compound	symmetry	case	functional	remark	calculated band gap [eV]	observed
ZrRu6Si5	Cmmm	-	DFT (r2SCAN)	-	0.00	-
Ca₂Nb₂O₇	C2/m	under biaxial strain of -2% in the (001) plane	hybrid DFT (HSE06)	-	5.69	unstrained Ca2Nb2O7 (phase not stated): band gap = 4.3 eV (powder)
Nb₇Sn	I4/mmm	-	HISS	-	0.00	-
Sc₂Pt₈P	P4/mmm	3 GPa	N12	-	0.00	-
Cd₃ZnS₃Te	P3m1	uniaxially strained by +2% along [112̄0]	CAM-B3LYP	-	3.10	-
BaBiSbO₆	P312	-	mTASK	-	3.04	-
SrZn₅	F4̄3m	-	HISS	-	0.00	-
GaAl₃SbAs₃	P3m1	under biaxial strain of -1.2% in the (0001) plane	hybrid DFT (HSE06)	-	0.79	-
C₂₀H₂₈Br₂O₄	P2₁/c	2 GPa	rVV10	-	3.56	-
MnGe₄S₅	I4	FM	DFT (r2SCAN)	-	0.42	-
NaGdO₂	R3̄m	-	hybrid DFT (HSE06)	-	5.38	-
2H-WTe2	P63/mmc	+1.5% uniaxial strain along [11-20]	TASK	-	1.08	WTe2 (1T' monolayer, Pmn21): band gap = 0.06 eV (monolayer, film, doped, ARPES)
KNiO₆I	P312	-	hybrid DFT (HSE06)	-	3.25	-
C₄H₄O₂	P2₁	-	DD-RSH-CAM	-	7.52	-
Sc₃Ag₃VTe₈	R3̄m	3 GPa	hybrid DFT (HSE06)	-	0.00	-
C₄H₁₂Br₆O₄Ta₂	P1̄	under biaxial strain of -1.5% in the (001) plane	HSE06+D3	-	3.60	-
MnGa2Al6	P-62m	P-62m order with 67% unlike pairs	HISS	not the ground state; doubtful	0.00	-
Mn₂Fe₂CoNi₃	Fmmm	-	PBEsol+DMFT	-	0.00	-
Hf₃B₄	Immm	5 GPa	hybrid DFT (HSE06)	-	0.00	-
CoRuCuAl₂	P4mm	-	HSE03	-	0.00	-
TiPt₂S₃Se₃	P3m1	-	HSE06+D3	-	0.76	-
In₇NP₃As₃	R3m	-	hybrid DFT (HSE06)	-	0.00	-
As₇PS₁₂	Pm	-	B3LYP	-	2.25	-
IrIn₄	Im3̄m	lattice fixed to that of FeIn₄	optB88-vdW	-	0.00	-
MgCu₃S₃Te	P3m1	-	vdW-DF3-opt1	-	0.00	-
PbGe3	P-4m2	+1% biaxial strain in the (110) plane, other dimensions held	hybrid DFT (HSE06)	-	0.00	-
Ag₅Al₂	I4/mmm	2.5 GPa	HSE03	-	0.00	-
Mo₃RuIrPt	Amm2	uniaxially strained by +2.4% along [001]	DFT (r2SCAN)	-	0.00	-
stannite Cu₂ZnSiTe₄	-	-	revPBE0	-	1.83	band gap = 1.47 eV (stannite, 300 K, direct)
Hf₆ZrTiP₂	P4/mmm	-	PBEsol+DMFT	-	0.00	-
Fe₃AlB₄	Pmmm	-	DFT (PBEsol)	-	0.00	-
Zn₃V₂O₈	R3̄m	under biaxial strain of -2% in the (0001) plane	DFT (r2SCAN)	-	3.00	unstrained Zn3V2O8 (Cmce): band gap = 2.96 eV (powder, UV-vis absorption edge with integrating sphere)